First-principles data

LaMnSi2 (space group #63), (001) surface plane, 8.0 Å thick film / r²SCAN+rVV10 / DOS within ~0.2 eV of E_F 0.530 states/eV per atom / spin polarization P close to the Fermi level -2.08 % / max. atomic spin moment m_s 3.155 μ_B
LiSbTe2 (space group #164), (10-10) surface plane, 3.7 Å thick film / HSE06 / calculated band-gap energy 0.00 eV
AuGaO3 (space group #9), (010) surface plane, 18.8 Å thick film / HSE06@PBE / electron affinity χ 4.57 eV
cubic ZrN, (110) surface plane, 6.4 Å thick film / PBEsol / mean nearest-neighbour (NN) spacing 2.167 Å / height difference between the highest and lowest nuclei in the film 4.668 Å / shortest interatomic contact 2.146 Å
GeSSe, chlorine incorporated on the sulfur sublattice (ClS) in a sheet, 1 of 12 replaced / PBEsol / a 3.495 Å / z_max − z_min of the atomic positions 3.095 Å / average bond length at the dopant site (3 nearest neighbors) 2.674 Å / relative variation of the area per atom 0.703 %
Al4SbAs3 (space group #215) / PET-MAD-S 1.6 (machine-learned potential) / polycrystalline shear modulus in the Voigt-Reuss-Hill approximation 36.66 GPa / polycrystalline Young's modulus (Hill) 91.76 GPa / maximum zone-centre phonon frequency ω_max of the modelled cell 379.7 cm-1 / mixing energy relative to AlSb and AlAs in the F-43m structure 31.42 meV/atom
Cd2Zn3Te5 (space group I-4m2) / PBEsol / a 4.399 Å / c-axis lattice parameter 31.36 Å
Ti2NbVSi8 (space group #25) / MACE-MPA-0 (machine-learned potential) / polycrystalline shear modulus in the Voigt-Reuss-Hill approximation 94.15 GPa / polycrystalline Young's modulus (Hill) 230.1 GPa / Poisson's ratio (Voigt–Reuss–Hill average) 0.222
Mg3Br4Cl2, sheet / r²SCAN+D3(BJ) (remark: doubtful: it includes the strain energy of another functional's geometry) / mixing enthalpy ΔH_mix with respect to MgCl2 and MgBr2 in the same 2D structure 2.327 meV/atom
monoclinic HfO2 (space group #14), (010) surface plane, 10.4 Å thick film / HSE06@PBE / ionization potential 4.89 eV
Al4P3As (space group #8), (010) surface plane, 3.9 Å thick film / PBE0@PBE / calculated band-gap energy 3.58 eV
Ti2CO (space group #166), (11-20) surface plane, 9.0 Å thick film / PBEsol / workfunction 3.28 eV
TiSi (space group #65), neutral titanium vacancy (VTi), 32-site supercell / r2SCAN / average outward relaxation of the first-neighbor shell around the defect -0.058 Å / greatest distance moved by any host atom 0.133 Å
GaAl3S6 (space group #8), (010) surface plane, 3.6 Å thick film / PBEsol / mean nearest-neighbour (NN) spacing 2.210 Å / height difference between the highest and lowest nuclei in the film 3.391 Å / shortest interatomic contact 2.178 Å
chalcopyrite CuBSe2 / LDA / average volume per atom 16.2 Å³ per atom
YPtGa3 (space group #119) / r2SCAN / a 4.092 Å / c-axis lattice parameter 10.81 Å
FeB-type HfSi (space group Pnma) / SCAN / DOS within ~0.2 eV of E_F 0.213 states/eV per atom
WMoS2Se2 (space group #156) / LDA / calculated max. energy gap near E_F 0.587 eV / calculated highest occupied to lowest unoccupied eigenvalue gap 0.587 eV; vs lab value: WMoS2Se2 (alloy, P63/mmc): optical gap 1.74 eV (nanostructure, UV-Vis absorbance)
tetragonal LaVO4 (space group #141), nitrogen incorporated on the oxygen sublattice (N_O), x_N = 12.5% / HSE06 (remark: doubtful) / calculated max. energy gap near E_F 2.026 eV; vs lab value: undoped LaVO4 (monoclinic monazite, P21/c): band gap 3.5 eV (powder)
TaW2Mo2N5 (space group #187) / optB86b-vdW / DOS within ~0.4 eV of E_F 0.502 states/eV per atom
Ca12SiGe3O4 (space group #25) / SevenNet-0+D3(BJ) (machine-learned potential) / average volume per atom 20.4 Å³ per atom
ZrSn3S8 (space group #12), nanosheet, 1-layer slab / revTPSS / electron affinity χ 5.83 eV
GaAl2As3 (space group P3m1), neutral As vacancy (next to 3 Al and 1 Ga), 24-atom cell / PBEsol (remark: doubtful: the moment doesn't fit the electron count, so bands are partly filled on this k-mesh) / cell spin magnetic moment 0.777 μ_B / max. atomic spin moment m_s 0.045 μ_B
CdAg (space group #187), (11-20) surface plane, 10.5 Å thick film / PBEsol / workfunction 4.25 eV